{"compound": "CdZnSe2", "space_group": "R3m", "system": "-1% biaxial strain in the (0001) plane", "experimental value": "unstrained CdZnSe2 (alloy, F-43m): band gap 2.1 eV (experimental value quoted from Adachi's 2009 compilation)", "method": "r2SCAN meta-GGA", "calculated band gap [eV]": 1.17}
{"compound": "CdPbPAs", "space_group": "R3m", "system": "on the lattice of CdSnPAs", "method": "r2SCAN meta-GGA", "calculated band gap [eV]": 0.00}
{"compound": "tetragonal LaSc₂Zn", "space_group": "P4/mmm, no. 123", "method": "r2SCAN+D3(BJ)-ATM", "calculated band gap [eV]": 0.00}
{"compound": "cubic LiHfIrSn", "space_group": "F4̄3m, no. 216", "method": "r2SCAN+D3(BJ)", "calculated band gap [eV]": 2.01}